Computed values

Formula; Symmetry; System; Theory; Result; observed
Cl2Hg3Te2; No. 199; -; r2SCAN+rVV10; volume 28.8 Å³ per atom; volume 29.01 Å³/atom (diffraction)
Ba2O6PbSn; No. 225; -; DFT-PBEsol; "density 7.80 g/cm³; states at Fermi level 0.04 per eV per atom"; -
CaCl2 (calcium dichloride); No. 225; -; DFT-r2SCAN; electronic permittivity by r2SCAN 2.97; -
Fe3La4O12; No. 10; -; r2SCAN+U; volume 12.4 Å³ per atom; -
Cl6CoNiRb2; No. 123; -; r2SCAN+U+rVV10; formation energy -1.54 eV per atom; -
SrCrSb; P4/nmm; -; r2SCAN+rVV10; theoretical band gap 0.22 eV; -
CrSe2 (chromium diselenide); No. 164; -; r2SCAN+rVV10; magnetic moment 0.77 μB per atom; -
GeO4V; No. 109; -; r2SCAN+rVV10; theoretical least direct gap 0.95 eV; -
HgI2 (mercury diiodide); No. 166; -; r2SCAN+D4; lattice energy 34.1 kJ/mol; -
Fe2P2O7; P-1; -; DFT-r2SCAN; formation energy -2.06 eV per atom; -
La3NiSb4Te2; No. 129; -; DFT-r2SCAN; theoretical band gap 0.00 eV; -
LiScSi; No. 189; -; DFT-r2SCAN; "density 2.59 g/cm³; energy above competing phases -17 meV/atom; cohesive energy 4.03 eV/atom; states at Fermi level 0.10 per eV per atom"; -
Os3V3W2; No. 6; -; DFT-r2SCAN; "density 15.82 g/cm³; energy above competing phases 43 meV/atom; cohesive energy 6.99 eV/atom; states at Fermi level 0.78 per eV per atom"; -
Fe3Mn3P2Si; No. 189; -; DFT-PBE; "density 6.63 g/cm³; energy above competing phases 21 meV/atom; cohesive energy 4.70 eV/atom; states at Fermi level 0.35 per eV per atom"; -
MnPV; No. 189; double counting: fixed, kelvin: 600; PBEsol+DMFT at 600 K with a fixed double counting, paramagnetic; "paramagnet's gap by DMFT 0.0 eV; mass enhancement by DMFT 2.4; electronic heat capacity coefficient γ by DMFT, per formula unit 41.7 mJ/(mol K²); paramagnet's largest lasting local moment along one axis by DMFT 1.1 μB; largest instantaneous local moment along one axis by DMFT 2.19 μB"; -
Ba4CaSbTl2; No. 140; -; DFT-PBEsol; "density 6.14 g/cm³; states at Fermi level 0.75 per eV per atom"; -